compound & space group & case & theory & remark & cell volume per atom [Å^3/atom] & measured \\
\hline
Mn$_{2}$AlGe (manganese aluminum germanide) & I4mm & -1% [110] uniaxial strain & r2SCAN+rVV10 & - & 13.1 & - \\
intermetallic Ir$_{5}$InAl$_{4}$ & P4/mmm & - & PET-MAD-S 1.6 (machine-learned potential) & - & 14.2 & - \\
Mo & Cccm & - & SOGGA & - & 15.6 & Mo (Im-3m): volume 15.58 Å³/atom (diffraction) \\
intermetallic MnCu$_{4}$In & F$\bar{4}$3m & +1% [110] uniaxial strain & r²SCAN & - & 13.8 & - \\
intermetallic Sc$_{2}$ZrIn & P4/mmm & - & PET-OMAD-S (machine-learned potential) & doubtful: it relaxed to a cell whose proportions differ from the given one's by over 8% & 22.2 & - \\
B$_{2}$NP & P$\bar{4}$m2 & - & vdW-DF2 & - & 9.0 & - \\
LaPbO$_{2}$Br & I4mm & - & PBEsol & - & 21.3 & - \\
Zn2SnPbSb4 & I-4 & at 6 GPa & optPBE-vdW & - & 30.1 & - \\
intermetallic Y$_{2}$PdCdAl$_{4}$ & Amm2 & - & PBEsol & - & 19.3 & - \\
intermetallic Ru$_{4}$CoNi$_{5}$ & P2/m & - & MACE-MPA-0 (machine-learned potential) & - & 12.4 & - \\
SiGe & Pmma & - & Tersoff (force field) & - & 21.3 & - \\
HfTi$_{3}$CN$_{3}$ & Pm$\bar{3}$m & - & HSE06 & - & 10.1 & - \\
FeSi2 & Fm-3m & +2.4% biaxial strain in the (001) plane & r²SCAN & - & 12.9 & unstrained FeSi2 (P4/mmm): volume 12.47 Å³/atom (diffraction) \\
CsCl-type PdAl & - & (001) in-plane biaxial strain of +1.2% & HSE06 & doubtful: the k-mesh, or the interpolation on it, may be too coarse & 14.4 & - \\
ZnSnBi2 & I-42d & +0.75% uniaxial strain along [001] & LDA & - & 32.9 & - \\
Ga$_{2}$AsP & P$\bar{4}$m2 & (3,3) superlattice & GFN1-xTB (tight binding) & - & 23.2 & - \\
intermetallic MgSn$_{5}$ & P$\bar{6}$2m & +2.25% [0001] uniaxial strain & HSE06 & - & 26.2 & - \\
In$_{4}$N$_{2}$PAs & Pmm2 & - & MACE-MPA-0 (machine-learned potential) & - & 21.1 & - \\
PbSe$_{2}$ (lead selenide) & I4/mcm & - & PBEsol & - & 26.1 & - \\
In$_{3}$GaP$_{3}$Sb & R3m & - & HSE06 & - & 26.4 & - \\
intermetallic TaMo$_{8}$ & I4/mmm & under an applied pressure of 3 GPa & MACE-MPA-0 (machine-learned potential) & - & 15.8 & - \\
Rb2AuCl & Cmcm & +2.4% uniaxial strain along [010] & PBEsol & - & 35.9 & - \\
Cd2HgZnTe4 & P-4m2 & - & Stillinger-Weber (force field) & - & 32.4 & - \\
WCo3Si4 & R3 & - & PBEsol & - & 11.8 & - \\
InGaP$_{2}$ (indium gallium phosphide) & P3m1 & -0.75% [1$\bar{1}$00] uniaxial strain & PBEsol & - & 22.6 & - \\
SrGa2Ge2 & P-3m1 & - & WC & - & 23.1 & - \\
intermetallic W$_{2}$Ni$_{6}$MgZn$_{3}$ & I4mm & - & MACE-MPA-0 (machine-learned potential) & - & 12.8 & - \\
Sc2ZrO & P63/mmc & - & PBEsol & - & 16.8 & - \\
Sr$_{2}$YScAg$_{4}$Zn$_{2}$ & C222 & - & PBEsol & - & 23.7 & - \\
intermetallic PtPdAgGa & Cmm2 & - & PBEsol & - & 15.0 & - \\
intermetallic Mo$_{3}$Rh & Fm$\bar{3}$m & - & PBEsol & - & 15.0 & - \\
intermetallic RbKAuBi & P2$_{1}$/m & - & PET-OMAD-S (machine-learned potential) & - & 36.1 & - \\